cesium trichlorocobaltate(II) (CsCoCl3) [R-3m] by DFT (PBEsol) (remark: not the ground state) => largest local spin magnetic moment μ_spin 2.476 μ_B; vs experimental value: CsCoCl3 (phase not stated): ordered moment 2.3 μB (single crystal, for Co, 4.2 K, neutron diffraction)
Pb3Zr2TiO9 (lead zirconium titanium oxide) [Amm2], -1.5% equibiaxial strain in (100) by DFT (PBE) => V/N 14.0 Å^3/atom
LiNiPO4 [Pnma] by DFT (PBEsol) (remark: not the ground state; doubtful) => calculated band gap 0.96 eV; vs experimental value: optical gap 5.1 eV (powder, main absorption edge in diffuse reflectance)
ScTe2Sb3Se [R3m] by r²SCAN+D3(BJ) => calculated band gap 0.00 eV
Ba3SrSi8 (barium strontium silicide) [Cmmm] by optB86b-vdW => average DOS within approximately ±0.4 eV of the Fermi level 0.514 states/eV per atom
Y7AlN8 (yttrium aluminum nitride) [Cm] by MACE-MPA-0+D3(BJ) (machine-learned potential) => bulk modulus B 116 GPa
In2Ga2As3P [P3m1], +3% equibiaxial strain in (10-10) by PET-OMAD-S (machine-learned potential) => V/N 25.8 Å^3/atom
Li2TaNbO6 (lithium tantalum niobium oxide) [Amm2] by DFT (PBEsol) => calculated band gap 3.33 eV
B2NP [P-6m2] by DFT-LDA => reciprocal of the direction-averaged inverse hole effective mass 0.121 mₑ
3C-SiC [F-43m], +2.4% uniaxial strain along [110] by non-SCC DFTB (tight binding) => V/N 10.7 Å^3/atom; vs experimental value: unstrained SiC (F-43m): volume 10.35 Å³/atom (diffraction)
Ge2TeSe, freestanding sheet, uniaxial strain of +1% parallel to the shortest primitive vector by PET-OMat-S (machine-learned potential) => strain energy 0.433 meV per atom, in-plane uniaxial stress (+ tensile, − compressive) 0.265 N/m
GeSi3O8 [P3], at 3 GPa by PET-OMAD-S+D3(BJ) (machine-learned potential) => V/N 14.8 Å^3/atom